First-principles data

monoclinic Si5C (Cm, no. 8) / HSE06 hybrid DFT / volume 16.7 Å³ per atom
SrPdPt2O6 (Cmmm) / r2SCAN meta-GGA / volume 12.3 Å³ per atom
Cu2ZnSnSe4 (I-42m) / vdW-DF-C09 / volume 23.7 Å³ per atom [experimental value: volume 22.93 Å³/atom (diffraction)]
cubic Au3VSe4 (P-43m, no. 215) / r2SCAN meta-GGA / lowest optical phonon at the zone centre (negative if imaginary) 25.34 cm⁻¹
Ga2Al2P3Sb (R3m), on the lattice of Ga2Al2P3As / DFT (PBEsol) / density of states within about 0.2 eV of the Fermi level 0.067 states/eV per atom
MgHgO2 (R-3m) / DFT-LDA / lowest optical phonon at the zone centre (negative if imaginary) 138.0 cm⁻¹
YBiSbInO6 (R3), at 2 GPa / DFT-LDA / volume 14.3 Å³ per atom
tetragonal VMoN (P4/nmm, no. 129) / DFT (PBEsol) / volume 10.8 Å³ per atom